Computed values

Within revPBE, Hf3Fe6Sn2C in P-3m1 (on the lattice of Ti3Fe6Sn2C) is found to have a computed energy gap of 0.00 eV.

Within LDA, InZn2CuSe4 in No. 121 (at p = 0.5 GPa) (remark: doubtful: the gap is so narrow that the bands may be crossed or inverted) is found to have a computed energy gap of 0.04 eV.

Within HSE06@PBE, Hf2ZrO6 in No. 21 is found to have a computed energy gap of 6.07 eV.

Al2PAs in No. 31 was studied in r²SCAN, where its computed energy gap equals 1.70 eV.

Within PBE+D3(BJ), cristobalite-type BPO4 is found to have a computed energy gap of 7.31 eV.

Within PBE, Li3AuSe2 in No. 67 is found to have a computed energy gap of 1.39 eV.

Measurements on GaSe (P63mc) find a band gap of 2.3 eV (film, 3 layers, 77 K, scanning tunnelling spectroscopy). delta-GaSe in P63mc (-2.4% biaxial strain in the (0001) plane) was studied in vdW-DF-cx, where its computed energy gap equals 1.19 eV.

Within B3LYP, AlGaNP in No. 156 (+3% [0001] uniaxial strain) is found to have a computed energy gap of 0.00 eV.

Within mBJ, Mg2SnGeO6 in R3 is found to have a computed energy gap of 4.71 eV.

CuSnO2 in No. 99 was studied in WC, where its computed energy gap equals 0.00 eV.

Measurements on AlGaO3 (alloy, R-3c) find a band gap of 6.45 eV (film, XPS energy-loss onset). Within HSE06@PBE, AlGaO3 in No. 155 is found to have a computed energy gap of 5.80 eV.

Within BLYP, HfZrO4 in P21/c is found to have a computed energy gap of 3.47 eV.

Within LDA, In2GaPAs2 in Immm (at 2 GPa) is found to have a computed energy gap of 0.00 eV.

Experiment gives ZnSnO3 (R-3) a band gap of 3.7 eV (powder, optical absorption). Within r²SCAN, ZnSnO3 in C2/m is found to have a computed energy gap of 2.25 eV.

Within r2SCAN+D3(BJ), Hg2AsI in No. 160 is found to have a computed energy gap of 0.00 eV.

AlBN2 in No. 164 was studied in HSE06@PBE, where its computed energy gap equals 3.42 eV.

Within HSE06@PBE, GeSiO4 in No. 109 is found to have a computed energy gap of 4.99 eV.

Nb3TaP4 in No. 65 was studied in RPBE, where its computed energy gap equals 0.00 eV.

As measured, ZnF2 (P42/mnm) has a band gap of 7.0 eV. rutile ZnF2 was studied in GW (G0W0@PBE), where its computed energy gap equals 6.85 eV.

Within PBEsol, K2NaCl3 in P-3m1 is found to have a computed energy gap of 4.98 eV.

When unstrained InS (β, orthorhombic, Pnnm) is measured, the band gap is 2.07 eV (indirect). Within B3LYP, InS in No. 58 (+4.5% shear deformation between [100] and [001]) is found to have a computed energy gap of 2.55 eV.

A sheet of InTe was studied in HSE06@PBE, where its computed energy gap equals 2.28 eV.

cotunnite-type BaH2 was studied in HSE06@PBE, where its computed energy gap equals 3.82 eV.

Experiment gives TiO2 (phase not stated) at ambient pressure a band gap of 3.0 eV (298 K). TiO2 in No. 137 (at p = 8 GPa) was studied in PBEsol, where its computed energy gap equals 2.35 eV.